Calculations on V2B2C in R-3m with r²SCAN yield a volume of 8 Å³ per atom.
Calculations on NaS in Pmm2 with r²SCAN yield a volume of 27 Å³ per atom. In the lab, NaS (R-3m) shows a volume of 26.23 Å³/atom (diffraction).
With r²SCAN, we obtain for Li6BaZn2 in P-3m1 a volume of 23 Å³ per atom.
Calculations on AgPb2CdO6 in Cmmm with r²SCAN yield a volume of 14 Å³ per atom.
With r²SCAN, we obtain for Tl3NbO4 in Imm2 a volume of 21 Å³ per atom.
With r²SCAN, we obtain for LiBeSi2P in P3m1 a volume of 15 Å³ per atom.
Calculations on Sr4Pb4TeBr14 in Imm2 with HSE06+D3 yield a volume of 30 Å³ per atom.
Calculations on SrPr4Pt5 in Cmcm with BEEF-vdW yield a volume of 26 Å³ per atom.
Calculations on Cu5SnSb3 in Imm2 with LDA yield a volume of 17 Å³ per atom.
With r²SCAN, we obtain for Sm3Ga5HfO14 in P1 a volume of 12 Å³ per atom.
With HSE, we obtain for BiHg2BeF7 in P1 a volume of 16 Å³ per atom.
Calculations on RbNaZrSe3 in C2/c with r2SCAN+rVV10 yield a volume of 30 Å³ per atom.
With r2SCAN+rVV10, we obtain for KSnCl3 in R3c a volume of 31 Å³ per atom.
Calculations on GeAsTe3 in R-3 with r2SCAN+rVV10 yield a volume of 30 Å³ per atom.
Calculations on SnAs2S in P21/m with r2SCAN+rVV10 yield a volume of 24 Å³ per atom.
Calculations on KC2N2 in Immm with HSE06+D3 yield a volume of 14 Å³ per atom.
With HSE, we obtain for Zn2PtO4 in P4122 a volume of 11 Å³ per atom.
With r²SCAN, we obtain for Li2Pd in I4/mmm a volume of 14 Å³ per atom. In experiments on Li2Pd (P6/mmm), the volume is 14.02 Å³/atom (diffraction).
Calculations on Y4BCF in R-3m with GGA-PBEsol yield a volume of 19 Å³ per atom.
With r²SCAN, we obtain for Ca3SbH(BH4)2 in Pmn21 (without spin polarization) a volume of 13 Å³ per atom.
Calculations on HgICl in Pmc21 with r2SCAN+D4 yield a volume of 34 Å³ per atom.
Calculations on ScTcC2 in P63/mmc with r²SCAN yield a volume of 11 Å³ per atom.
Calculations on Zr2CoIrBi2 in P-4m2 with r2SCAN+rVV10 yield a volume of 21 Å³ per atom.
With r2SCAN+rVV10, we obtain for Tl2SeCl6 in Fm-3m a volume of 26 Å³ per atom.